{"compound": "C₂TaZr", "space_group": "No. 129", "method": "PBEsol", "density [g/cm³]": 10.44, "mean distance to the nearest neighbour [Å]": 2.217, "lattice constant a [Å]": 3.219, "lattice constant c [Å]": 9.099, "mean distance from the Ta site to its 6 nearest neighbours [Å]": 2.253}
{"compound": "CGe₆Sn", "space_group": "No. 156", "system": "+1% [0001] uniaxial strain", "method": "LDA", "volume [Å³/atom]": 20.2}
{"compound": "AlB2N3", "space_group": "Fmm2", "system": "at 3 GPa", "method": "PBE0@PBE", "calculated smallest direct gap [eV]": 5.481}
{"compound": "hcp osmium", "system": "(112̄0)-plane biaxial strain: +3%, cell clamped out of plane", "method": "PBE", "remark": "without LO-TO splitting", "highest zone-center phonon frequency [cm-1]": 166}
{"compound": "Ta3NbC4", "space_group": "Cmmm", "system": "-2% uniaxial strain along [010]", "method": "PBEsol", "density of states within about 0.2 eV of the Fermi level [states/eV per atom]": 0.332}
{"compound": "CdPbSe₂", "space_group": "No. 156", "system": "using the CdHgSe₂ cell parameters", "method": "PBEsol", "density of states within about 0.2 eV of the Fermi level [states/eV per atom]": 0.027}
{"compound": "AsSiTa", "space_group": "No. 129", "system": "-0.5% equibiaxial strain in (001)", "method": "r2SCAN", "volume [Å³/atom]": 16.0, "lab value": "unstrained AsSiTa (P4/nmm): volume 16.03 Å³/atom (diffraction)"}
{"compound": "BrCl₅Ru₂", "space_group": "No. 38", "system": "+3% equibiaxial strain in (001)", "method": "PBE+D3(BJ)", "longest distance from Br to its first shell of neighbours [Å]": 2.486, "strain normal to the (001) plane [%]": -1.524}
{"compound": "K2SnAs2", "space_group": "Ibam", "method": "r2SCAN", "formation energy [eV/atom]": -0.54}
{"compound": "SrO₂ (strontium dioxide)", "space_group": "No. 139", "system": "using the BaO₂ cell parameters", "method": "PBEsol", "lowest optical phonon at the zone centre (negative if imaginary) [cm⁻¹]": -211.7, "mean electronic relative permittivity": 3.284, "long-wavelength refractive index (mean over directions)": 1.812, "birefringence (extraordinary less ordinary index)": 0.084}
{"compound": "CdZn2S2Te", "space_group": "P3m1", "system": "+0.5% biaxial strain in the (11-20) plane", "method": "PET-OMat-S (machine-learned potential)", "energy relative to the unstrained cell [meV/atom]": 0.365, "mean in-plane stress, positive in tension [GPa]": 0.463}
{"compound": "WPtP2F2", "space_group": "P3m1", "system": "at 1.5 GPa", "method": "rev-vdW-DF2", "remark": "doubtful", "density of states within about 0.2 eV of the Fermi level [states/eV per atom]": 0.327}
{"compound": "rock-salt scandium monoantimonide", "space_group": "No. 225", "method": "PBEsol", "density of states within about 0.2 eV of the Fermi level [states/eV per atom]": 0.185, "mean Fermi velocity [10⁵ m/s]": 6.826}
{"compound": "C₈Si₇Sn", "space_group": "No. 6", "system": "+1.5% equibiaxial strain in (001)", "method": "PBE", "calculated band gap [eV]": 1.65}
{"compound": "Li₂NbO₆Ta", "space_group": "No. 146", "system": "+3% [11̄00] uniaxial strain", "method": "HSE06@PBE", "calculated band gap [eV]": 5.34}
{"compound": "NaLiAsPN4", "space_group": "I-4", "system": "-1.5% uniaxial strain along [001]", "method": "PBEsol", "lattice constant a [Å]": 4.970, "lattice constant c [Å]": 7.036, "density [g/cm³]": 3.666, "mean distance to the nearest neighbour [Å]": 1.821, "shortest distance from N to its first shell of neighbours [Å]": 1.648, "longest distance from N to its first shell of neighbours [Å]": 1.810}